Formula, Symmetry, Case, measured, Functional, Remark, Result
SrBi2SnO6, R32, -, -, MACE-MPA-0 (machine-learned potential), without LO-TO splitting, highest optical phonon frequency at Γ 562 cm-1
Fe2Co5Ni3, P3m1, -, -, EAM (force field), -, average volume per atom 11 Å^3/atom
In2O, Pn-3m, at 2 GPa, -, BLYP, -, density of states within about 0.2 eV of the Fermi energy 0.492 states/eV per atom
half-Heusler LiMgP, -, uniaxial strain ε = +1% along [110], -, LDA, -, average volume per atom 17 Å^3/atom
sodium orthothiostannate, P-42_1c, uniaxial strain ε = -2% along [110], "unstrained Na4SnS4 (P-421c): a = 7.842 Å (single crystal, 296 K, single-crystal X-ray diffraction); unstrained Na4SnS4 (tetragonal, P-421c): density = 2.637 g/cm³ (calculated from the measured cell, X-ray)", PBE, -, lattice parameter a 7.872 Å; unit-cell edge length c 7.030 Å; density 2.584 g/cc; average nearest-neighbour interatomic distance 2.599 Å; smallest first-neighbour distance of sulfur 2.427 Å; longest S–X distance (X = first-shell neighbor) 2.428 Å
ordered Hf0.25Ti0.75N, C2/m, -, -, PBEsol, -, density of states within about 0.4 eV of the Fermi energy 0.392 states/eV per atom
MgGa5, P-6m2, -, -, PET-MAD-S 1.6 (machine-learned potential), doubtful: it relaxed to a cell whose proportions differ from the given one's by over 8%, average volume per atom 19 Å^3/atom
LaFe3Pb2, P6/mmm, under an applied pressure of 3 GPa, -, PBEsol, -, density of states within about 0.2 eV of the Fermi energy 0.988 states/eV per atom; spin polarisation near the Fermi level -17.26 %; maximum atom-resolved spin moment 2.283 μB
yttrium monoaluminate, R-3c, -, -, PBE, without LO-TO splitting, highest optical phonon frequency at Γ 737 cm-1
defect chalcopyrite zinc selenogallate, -, -, "band gap = 2.2 eV (defect chalcopyrite, 298 K, approximate)", PBE, -, calculated energy gap 1.4 eV
ordered Sn0.5Ge0.5, Fmmm, +4.5% (001) biaxial strain, -, PBEsol, -, average volume per atom 23 Å^3/atom
ZnTiCO, R3m, +1.5% biaxial strain in the (10-10) plane, -, PET-OMat-S (machine-learned potential), -, average volume per atom 13 Å^3/atom